{"formula": "rhombohedral copper bismuth telluride (CuBiTe2)", "sg": "No. 160", "xc": "PET-OMat-S (machine-learned potential)", "lowest optical phonon at the zone centre (negative if imaginary) [cm⁻¹]": 20.39}
{"formula": "rock-salt SnSb", "sg": "Fm-3m", "case": "-0.5% uniaxial strain along [001]", "xc": "DFT-LDA", "lowest optical phonon at the zone centre (negative if imaginary) [cm⁻¹]": 84.18}
{"formula": "rhombohedral intermetallic Co2PdNi2", "sg": "No. 166", "case": "biaxial ε∥ = +2%, (0001) plane", "xc": "DFT (PBE)", "density of states within about 0.2 eV of the Fermi level [states/eV per atom]": 1.283, "spin polarisation near the Fermi level [%]": -75.62, "largest spin moment on one atom [μB]": 1.809}
{"formula": "trigonal Hg3Te2S", "sg": "No. 164", "case": "with the lattice vectors of In3Te2S", "xc": "DFT (r2SCAN)", "mean distance to the nearest neighbour [Å]": 2.989, "mean distance from the Hg site to its 6 nearest neighbours [Å]": 3.028}
{"formula": "tetragonal intermetallic CuW", "sg": "No. 123", "xc": "MACE-MPA-0 (machine-learned potential)", "volume [Å³/atom]": 14}
{"formula": "rhombohedral ordered Cd0.5Hg0.5ZrS3", "sg": "No. 155", "case": "biaxial ε∥ = +0.8%, (0001) plane", "xc": "DFT (PBEsol)", "remark": "doubtful", "hole mass (harmonic mean over directions) [m_e]": 0.393}
{"formula": "delta-WN", "xc": "PET-OMat-S (machine-learned potential)", "volume [Å³/atom]": 10, "measured": "volume 10.23 Å³/atom (diffraction)"}
{"formula": "monoclinic ordered Sn0.5Si1.5GeC", "sg": "No. 8", "xc": "MACE-MPA-0 (machine-learned potential)", "formation energy [eV/atom]": 0.2}
{"formula": "antifluorite Mg2Pb", "xc": "DFT (PBEsol)", "longitudinal speed of sound in a polycrystal [km/s]": 3.606, "transverse speed of sound in a polycrystal [km/s]": 2.065, "elastic Debye temperature [K]": 229.0, "measured": "Debye temperature 244 K (300 K)"}
{"formula": "tetragonal strontium titanium tantalum oxide (Sr2TiTaO6)", "sg": "No. 123", "case": "uniaxial [100] strain of +1.5%", "xc": "PBE+rVV10L", "density of states within about 0.2 eV of the Fermi level [states/eV per atom]": 0.225}
{"formula": "trigonal ordered GaTe0.25Se0.25S0.5", "sg": "No. 156", "case": "biaxial ε∥ = -3%, (0001) plane", "xc": "PBE+D3(BJ)", "volume [Å³/atom]": 23}
{"formula": "hexagonal tantalum indium sulfide (TaInS2)", "sg": "No. 187", "xc": "DFT (PBEsol)", "density of states within about 0.2 eV of the Fermi level [states/eV per atom]": 0.313, "mean Fermi velocity [10⁵ m/s]": 5.031}